LaCuOSe (P4/nmm), -1% biaxial strain in the (110) plane
functional: PBEsol
V/N: 17.2 Å^3/atom
experiment: unstrained LaCuOSe (P4/nmm): volume = 18.19 Å³/atom (diffraction)

W2Mo2SSe7 (P3m1)
functional: GFN1-xTB (tight binding)
hole effective mass m_h* harmonically averaged over directions: 1.161 m_0

half-Heusler ScPdSb (F-43m)
functional: PBEsol
lowest zone-center optical phonon frequency (negative if imaginary): 175.1 cm^-1

AlB6P7 (Fmm2)
functional: PBE+D3(BJ)
calculated bandgap energy: 0.00 eV

ZnGeTe2 (R-3m)
functional: PET-MAD-S 1.6 (machine-learned potential)
V/N: 25.0 Å^3/atom

beta-Si3N4, started as P63/m
functional: r2SCAN+D4
remark: doubtful: it includes the strain energy of another functional's geometry
energy difference ΔE with respect to the I-43d phase: -90.68 meV per atom

NbTaC2 (P4/mmm)
functional: PBE
remark: without LO-TO splitting
maximum zone-center phonon frequency (no LO-TO splitting): 596 cm^-1

wurtzite MgTe, +0.8% uniaxial strain along [0001]
functional: PBE
lowest zone-center optical phonon frequency (negative if imaginary): 39.67 cm^-1
average electronic part of the relative permittivity: 5.540
mean long-wavelength refractive index: 2.354
Δn (n_e − n_o): 0.025

TaNbN2 (C2/m), -3% biaxial strain in the (001) plane
functional: PBEsol
first-shell N bond distance (max.): 2.240 angstrom
out-of-plane strain normal to (001): 2.093 %

Cd3Zn5S8 (P3m1), +3% uniaxial strain along [1-100], other dimensions held
functional: r2SCAN
elastic strain energy: 5.501 meV per atom
longitudinal stress in uniaxial tension (+) or compression (−): 2.878 GPa

ZnAl2O4 spinel (Fd-3m), -1.6% uniaxial strain along [001]
functional: MACE-MPA-0 (machine-learned potential)
V/N: 9.7 Å^3/atom
experiment: unstrained ZnAl2O4 (Fd-3m): volume = 9.44 Å³/atom (diffraction)

Pb2Al (I4/mmm)
functional: PBE
V/N: 27.7 Å^3/atom